DFT results

The (11-20) surface of Ga4AlN2P3 (R3m) (5.4 Å film) was studied in HSE06, where its VBM depth below vacuum equals 5.82 eV.
Within r2SCAN, the monoclinic K2PdF4 (110) surface (C2/m) (d_slab = 15.0 Å) is found to have a VBM depth below vacuum of 4.91 eV.
Within HSE06, the tetragonal SnS (100) surface (P4/nmm) (d_slab = 10.4 Å) is found to have a VBM depth below vacuum of 4.50 eV. In the lab, SnS (Pnma) shows an ionisation energy of 4.71 eV (single crystal, (100) face, XPS valence band edge and secondary electron cutoff).
A two-dimensional structure of rhombohedral Bi2S2Te (R-3m) (1L) was studied in r2SCAN+D3(BJ), where its VBM depth below vacuum equals 6.48 eV.